First-principles data

formula  symmetry  system  experiment  method  remark  result
MgZrGa2  P4/mmm, #123  (311) surface plane  -  DFT (r2SCAN)  -  workfunction 3.6 eV
Mn3As  Cmcm, #63  j: 0.65, double counting: fixed, bands: r2scan, kelvin: 600  -  r2SCAN+DMFT at 600 K with J = 0.65 eV and a fixed double counting  -  relative change in ρ at one-tenth of the assumed scattering rate 0.00 %; DMFT-calculated S²/ρ in the PM phase at 600 K 0.0 μW/(cm K²); κe(600 K) from paramagnetic DMFT 7.4 W/(m K)
Sb4S3  Pnma  -  -  r2SCAN+D4  -  density 4.46 g/cc; energy relative to competing phases 78 meV atom⁻¹
Ni6Si2B  P-62m, #189  -  -  Meep, on r2SCAN  -  193 nm extinction ratio as a wire-grid polarizer 25.8 dB; wire grid polarizer transmission (193 nm) 29 %
BaCdGeTe4  Ama2, #40  -  -  hybrid DFT (HSE06)  -  computed direct gap Eg^dir 1.24 eV
dithallium tritelluride (Tl2Te3)  C2/c, #15  -  Tl2Te3 (Cc): volume = 32.91 Å³/atom (diffraction)  DFT (r2SCAN)  -  volume 35 A^3/atom
manganochromite (manganese(II) chromite)  -  -  saturation moment per atom = 0.171 μB (spinel)  r2SCAN+U+rVV10  -  largest site-resolved magnetic moment 4.00 Bohr magnetons; Js 0.16 T; energetic preference for ferromagnetism over the lowest-lying alternative ordering -27 meV per magnetic atom
RuAl3  P42/mnm, #136  (001) surface plane  -  DFT (r2SCAN)  may be polar  surface energy 2.0 J/m2
TlYSe2  R-3m, #166  (0001) surface plane  -  r2SCAN+rVV10  -  surface energy 0.3 J/m2
Mn6RhPt  P4/mmm, #123  -  -  DFT (r2SCAN)  -  chroma in the L*a*b* color space 4; L* 82; red–green coordinate a* -1; b* (yellowness/blueness) 4; minimum principal-axis plasma energy ħω_p,min 3.00 eV; Ep,mid/Ep,max of the three principal plasma energies 0.68
Li2HfS3  C2/m  -  -  DFT (r2SCAN)  -  total magnetic moment per atom 0.0 μ_B/atom
CuMg2V2O8  P21/c, #14  -  -  DFT (r2SCAN)  -  volume 11 A^3/atom
Fe7GaAl4  P-3m1, #164  -  -  DFT (r2SCAN)  -  computed electronic band gap 0.0 eV
Pt4B3  C2/c, #15  -  -  r2SCAN, for the best-conducting or the mean polarisation  above a zero of ε1 at 3.10 eV that is too damped to count  lowest plasmon energy (best-conducting or mean polarization) 20.48 eV
Ca4Ru6O19  I23, #197  spin-unpolarized  -  DFT (r2SCAN)  -  volume 13 A^3/atom
KAg2AsO4  I-42m, #121  -  -  HSEsol  -  high-frequency dielectric constant 3.44; frequency of the lowest Γ-point optical mode -24 cm^-1; top of the phonon spectrum at Γ with the LO–TO correction applied 851 cm^-1
Cr5SiB2  I4/mcm, #140  (102) surface plane  -  DFT (r2SCAN)  -  surface energy 2.5 J/m2
Hg2BeTe3  Cc, #9  -  -  r2SCAN+rVV10  -  total magnetic moment per atom 0.0 μ_B/atom
Mg2CdZn2Se5  Imm2  temperature: 300, grain: 20, mass of: Mg, mass: 112.4  -  Boltzmann equation in r2SCAN, with Mg's mass set to 112.4  -  orientation-averaged phonon thermal conductivity at 300 K from the Boltzmann transport equation using r²SCAN and a modified mass for one element 7.18 W/(m K); phonon thermal conductivity κph in the highest-κ direction at 300 K, from the Boltzmann equation with r2SCAN and a modified mass for one element 8.09 W/(m K); lattice thermal conductivity along the least conductive direction at 300 K (BTE, r2SCAN, one element's atomic mass modified) 5.88 W/(m K); lattice thermal conductivity anisotropy κ_max/κ_min at 300 K with one element's mass changed (BTE, r2SCAN) 1.38; r2SCAN BTE isotope-pure κph at T = 300 K, averaged over directions, with one element assigned a different mass 7.38 W/(m K); r²SCAN BTE mode-averaged phonon linewidth normalized by frequency at 300 K with mass substitution on one element 1.38 %
La2AlTe  C2/m, #12  temperature: 300  -  Boltzmann equation in r2SCAN  -  average frequency-normalised phonon broadening at 300 K at the r2SCAN level 4.1 %; ratio of coherence conductivity κc to total lattice thermal conductivity κL at 300 K (BTE with the r2SCAN functional) 6.26 %
Bi2MgSnO6  P21/c  (100) surface  -  r2SCAN+rVV10  -  surface energy 1.1 J/m2
YAu2Al  P63/mmc, #194  -  -  the Boltzmann equation for a metal (on r2SCAN's electron-phonon coupling, with PBEsol's spin-orbit correction)  -  electron λ_mfp (300 K, r2SCAN, any SOC correction applied) 5.9 nm; phonon-limited electrical resistivity at 300 K 30.30 μΩ cm; r2SCAN resistivity of a square wire of width 8 nm at 300 K, including any spin-orbit correction 40.5 μΩ cm; τ_Drude (300 K, r2SCAN, SOC-corrected where applicable) 8.4 fs; maximum-to-minimum directional resistivity ratio from r2SCAN with any spin-orbit coupling correction 1.77; r2SCAN electron-phonon resistivity at 300 K in the lowest-resistivity direction, including any SOC correction 25.89 μΩ cm
C14 HfAl2  -  -  -  G₀W₀@r2SCAN  -  G0W0 quasiparticle lifetime of electrons 2 eV above the Fermi level 8.19 fs; G0W0 electron inelastic mean free path at 2 eV 3.9 nm; G0W0 electron inelastic mean free path at 5 eV 0.9 nm; hot-hole lifetime at 2 eV (G0W0) 6.2 fs; hot-hole inelastic mean free path λh at 2 eV from one-shot GW 2.9 nm
GdCuO3  R-3c, #167  -  -  r2SCAN+U  -  density 8.21 g/cc; energy relative to competing phases 85 meV atom⁻¹
W3B  Cmcm, #63  -  -  DFT (r2SCAN)  -  formation enthalpy -0.1 eV per atom
Sr2FeAl3O8  P21, #4  -  -  r2SCAN+U  -  rigidity modulus 43 GPa; elastic modulus (E) 108 GPa
LiCuO  I4/mmm  temperature: 300, mass of: Li, mass: 23.0  -  Boltzmann equation in r2SCAN, with Li's mass set to 23  -  coherence fraction κC/(κP + κC) at 300 K from r2SCAN BTE calculations with one element's mass modified 4.60 %; 4-phonon to total scattering rate ratio τ_4ph⁻¹/τ_tot⁻¹ for heat-carrying modes with one element's mass rescaled (phonon BTE, r2SCAN, 300 K) 14.5 %; κ-weighted median phonon MFP at 300 K with mass substitution on one element (Boltzmann transport, r2SCAN meta-GGA) 32.2 nm; κL along a at 300 K (BTE, r2SCAN, one element's mass modified) 6.11 W/(m K); b-direction κph at 300 K from the Peierls–Boltzmann equation at the r²SCAN level, with one element assigned a different atomic mass 6.11 W/(m K); phonon thermal conductivity in the c direction at 300 K from the BTE with r2SCAN force constants and one element assigned a different mass 6.25 W/(m K)
Mg2BiN  Cmcm, #63  (010) surface plane  -  DFT (r2SCAN)  -  workfunction 4.7 eV
BiTiO4  P-1, #2  temperature: 300  -  Boltzmann equation in PBEsol  -  directionally averaged lattice thermal conductivity κl at 300 K from the phonon BTE with PBEsol force constants 2.82 W/(m K); smallest eigenvalue of κ_lat (PBEsol, phonon BTE, T = 300 K) 2.54 W/(m K); κL,max/κL,min at 300 K from the PBEsol phonon BTE 1.22; average fractional linewidth Γ/ω at T = 300 K from the phonon BTE with PBEsol force constants 2.99 %; fraction of lattice thermal conductivity due to wave-like tunneling at 300 K from the Boltzmann transport equation with PBEsol 19.66 %
lead tetraborate (PbB4O7)  Pmn21, #31  -  -  Boltzmann equation in r2SCAN  -  ratio of coherence conductivity κc to total lattice thermal conductivity κL at 300 K (BTE with the r2SCAN functional) 5.25 %; lattice thermal conductivity anisotropy ratio κ_max/κ_min at 300 K (BTE, r2SCAN) 1.65; 300 K lattice thermal conductivity (LTC) in the lowest-κ direction from r2SCAN Boltzmann transport calculations 6.41 W/(m K); average relative linewidth ⟨Γ/ω⟩ at 300 K from the r2SCAN phonon Boltzmann equation 0.89 %; isotropic average of the lattice thermal conductivity at 300 K at the r2SCAN level 8.98 W/(m K)
Ba3Ta2O8  R-3m, #166  -  -  DFT (r2SCAN)  -  rigidity modulus 28 GPa; elastic modulus (E) 74 GPa
InGa2AlO6  P-1, #2  temperature: 300  -  DFT (r2SCAN)  -  lattice contribution to the c-axis thermal conductivity at 300 K from Boltzmann transport theory at the r2SCAN level 12.58 W/(m K)